zinc-blende AlP (F-43m), (110) surface, 5.8 Å film by GGA-PBE → specific surface energy 0.95 J/m²
MgZn2O3 (#146), Sn_Zn center (site 2 of 2), 1 in 8 by MS2 → calculated maximum gap around the Fermi energy 1.295 eV, calculated energy of the lowest unoccupied state relative to the highest occupied state 1.295 eV [measured: MgZn2O3 (alloy, P63mc): band gap 3.99 eV (film, optical transmission)]
MAX-phase Nb2GaC, P_C center, 1 in 8 by GGA-PBE → a-axis length 3.195 Å, length of lattice vector c 13.56 Å, mean dopant–neighbour distance over the 6 closest atoms 2.336 Å, relative change in volume per atom 2.675 %
Ga2BP3 (Pm) by SevenNet-0+D3(BJ) (machine-learned potential) → atomic volume 16.8 Å3/atom
Ge4SSeTe2 (Cm), (010) surface, 8.0 Å film by GGA-PBEsol → specific surface energy 0.29 J/m²
YScN2 (C2/m) by GGA-PBE → atomic volume 13.2 Å3/atom
CsRbAgInCl6 (F-43m) by revPBE → electron effective mass m* 0.28 m0
WSeTe (#186), 2D sheet, 1 layer by LDA (remark: doubtful) → ionization potential 4.87 eV
B33 ZrNi (#63) by GGA-PBE (remark: doubtful: the average over energy may be far from the value at the Fermi level itself, and can even change the other way) → density of states within about 0.4 eV of the Fermi energy 0.801 states/eV per atom
Ga2AlSb3 (#156), (11-20) surface plane, 8.8 Å film by HSE06@PBE → calculated energy gap 1.22 eV
CoCu (#164), (10-10) surface plane, 8.6 Å film by GGA-PBE (remark: doubtful: it includes the strain energy of another functional's geometry) → specific surface energy 2.26 J/m²
VMoC (#119), (100) surface plane, 4.2 Å film by LDA → calculated energy gap 0.00 eV [measured: bulk VMoC (hexagonal): band gap 0 eV (a metal, no gap)]
Cs4SnPb3F12 (Im-3m) by GGA-PBE (remark: doubtful: it includes the strain energy of another functional's geometry) → excess enthalpy over a mechanical mixture of Pm-3m CsPbF3 and Pm-3m CsSnF3 0.527 meV per atom
CdI2-type PtSe2, 2D sheet, 1 layer by r2SCAN+rVV10 → electron affinity χ 4.42 eV
NiWO4 (#13), (001) surface plane, 7.4 Å film by GGA-PBEsol → nearest-neighbor distance averaged over all atoms 1.851 Å, geometric slab thickness excluding atomic radii 6.549 Å, minimum distance between any two atoms 1.778 Å
BN (#187), 2D sheet, 3 layers by HSE06 → electron affinity χ 0.85 eV [measured: BN (cubic, F-43m): electron affinity -0.3 eV]
ordered Zn0.25Cd0.75S (#215), V_Zn⁰ center, 32-atom cell by PBEsol+D3(BJ) (remark: doubtful: the moment doesn't fit the electron count, so bands are partly filled on this k-mesh) → calculated maximum gap around the Fermi energy 1.254 eV, calculated energy of the lowest unoccupied state relative to the highest occupied state 0.000 eV
TiP-type HfAs (#194) by GGA-PBEsol → atomic volume 19.3 Å3/atom
ordered InTe0.5Se0.5 (#8), 2D sheet, 1 layer by PET-OMat-S+D3(BJ) (machine-learned potential) → energy of cleavage 0.30 J/m²
Zn3CdSe4O12 (P-1) by GGA-PBEsol → electron effective mass m* 0.64 m0
zinc-blende CuCl (F-43m), (110) surface, 5.8 Å film by LDA (remark: doubtful: the cells may differ in a second way, such as a distortion that only some of them made, so their differences needn't come from the stated change) → electron affinity χ 4.18 eV
MoRuP (#189), (10-10) surface plane, 5.2 Å film by PET-OMat-S (machine-learned potential) → specific surface energy 2.44 J/m²
NaYF4 (#166), (11-20) surface plane, 5.9 Å film by GGA-PBEsol → calculated direct band gap 5.883 eV
ZrGa3 (#139), (100) surface plane, 7.8 Å film by GGA-PBE → nearest-neighbor distance averaged over all atoms 2.771 Å, geometric slab thickness excluding atomic radii 6.185 Å, minimum distance between any two atoms 2.749 Å